Within HSE, niobium trisulfide-I (space group P-1, No. 2) is found to have a calculated direct band gap of 1.40 eV. When NbS3 (type II, P21/m) is measured, the band gap is 0.38 eV (Peierls (CDW) gap 2Δ, below the Peierls transition, resistivity). Within HSE, rhombohedral metaboric acid (space group R3, No. 146) is found to have a calculated direct band gap of 8.66 eV. SrCu2Se2 (space group Pnnm) was studied in HSE06+D3, where its calculated direct band gap equals 1.63 eV, its crystallographic density Dx equals 5.95 g/cm^3 and its energy relative to the most stable decomposition products equals 80 meV per atom. CaMg5Te2O12 (space group P1) was studied in HSE, where its calculated direct band gap equals 5.12 eV. perovskite CeFeO3 was studied in r2SCANh, where its calculated direct band gap equals 1.37 eV and its crystallographic density Dx equals 6.79 g/cm^3. In experiments on it, the density is 6.827 g/cm³ (perovskite, from unit-cell volume). Rb2Ac2ZnTe5 (space group C2/m) was studied in r2SCAN+rVV10, where its calculated direct band gap equals 2.04 eV. Within r2SCAN+rVV10, monoclinic CuSiB6S2 (space group C2/m, No. 12) is found to have a calculated direct band gap of 0.82 eV. Tl2TeBr6 (space group P4/mnc) was studied in HSE, where its calculated direct band gap equals 2.92 eV. When it is measured, the optical gap is 2.06 eV (optical).